First-principles data

crystal	space group	system	theory	remark	computed least direct gap [eV]	lab value
orthorhombic BeSiN2	-	-	MS2	-	5.71	-
PtSe2	P-3m1	structure relaxed at the r²SCAN level	DD-r2SCANH with spin-orbit coupling	-	1.12	-
orthorhombic SrPbO3	-	structure relaxed at the r²SCAN level	LC-ωPBE	-	5.83	band gap 1.76 eV (optical)
CsLu7S11	Cmce	-	HSE06+D3	-	2.82	-
Cs2CdGe3S8	P2_12_12_1	-	r2SCAN+rVV10	-	2.69	band gap 3.38 eV (orthorhombic)
Sr4V2O4(Se2O5)(SeO3)4	Fdd2	structure relaxed at the r²SCAN level	LC-ωPBE	-	9.68	band gap 2.66 eV (powder, UV-vis diffuse reflectance)
Tl4Nb2S11	P-1	after r2SCAN+rVV10 structural relaxation	DD-RSH-CAM with spin-orbit coupling	-	2.13	-
RbPb2Cl5	P2_1/c	after r2SCAN+rVV10 structural relaxation	LC-ωPBE	-	9.59	band gap 4.83 eV (monoclinic)
almandine (Fe3Al2Si3O12)	-	-	r2SCAN0	-	5.25	-
TiOBr	Pmmn	on the r2SCAN+U+rVV10 structure	B3LYP	-	2.51	band gap 2.0 eV (single crystal, transmittance edge)
La2O2Te	I4/mmm	-	HSEsol	-	3.02	-
orthorhombic Ta3N5	-	structure relaxed at the r²SCAN level	an optimally tuned hybrid with spin-orbit coupling	-	2.30	-
LiOH	P4/nmm	-	r2SCAN+D4	-	4.94	-
AlVTe2O8	P21/c	-	r2SCAN+rVV10, corrected for spin-orbit coupling	-	2.95	band gap 2.9 eV (UV-vis diffuse reflectance)
CsCdAuS2	Cmme	after r2SCAN+rVV10 structural relaxation	r2SCAN0	-	4.26	-
Ni3TeO6	R3	geometry: r2SCAN+U	B3LYP	-	3.61	band gap 2.6 eV (single crystal, optical transmittance)
CaCuP2O7	P2_1/c	-	r2SCAN0	-	5.85	-
Ba2YInTe5	Cmc2_1	after r2SCAN+rVV10 structural relaxation	GLLB-SC	-	1.48	band gap 1.36 eV (powder, diffuse reflectance)
Tm2ZnS4	Pnma	structure relaxed at the r²SCAN level	G0W0 from HSE06	4f levels left out	4.25	band gap 3.6 eV (olivine type)
La2ZrS5	Pnma	structure relaxed at the r²SCAN level	G0W0 from PBE	-	2.18	-
NaIn(TeO3)2	Pbca	-	B3LYP	-	4.71	-
α-Sb5O7I	-	-	HSE	-	3.74	optical gap 3.3 eV (2MC, single crystal, 298 K, optical absorption edge)
CsCu2I3	Cmcm	on the r2SCAN+rVV10 structure	TASK	-	3.29	-
chalcopyrite CuGaTe2	I-42d	-	r²SCAN	-	0.69	band gap 1.2 eV
K2AgVS4	Fddd	after r2SCAN+rVV10 structural relaxation	G0W0 from r2SCAN	-	2.68	-
1T-SnSe2	-	-	HSEsol	-	1.83	smallest direct gap 1.62 eV (CdI2 type (C6), direct transition, optical absorption)
M'-YTaO4	P2/c	-	B3LYP	-	6.39	YTaO4 (C2/c): optical gap 5.0 eV (single crystal, absorption edge from Tauc plots of polarized transmittance)
RhSb3	Im-3	-	HSE06, corrected for spin-orbit coupling	-	0.16	-
perovskite BaSnO3	-	structure relaxed at the r²SCAN level	G0W0 from r2SCAN	-	3.43	smallest direct gap 3.1 eV (cubic perovskite, single crystal, optical transmission)
AsSeI	P21/c	on the r2SCAN+rVV10 structure	G0W0 from HSE06	-	2.47	-
Ba2In2Se5	Pbca	-	r2SCANh	-	2.50	-
Na2SrGeS4	R3c	structure relaxed at the r²SCAN level	DD-RSH-CAM with spin-orbit coupling	-	4.84	band gap 3.8 eV (powder, optical absorption edge)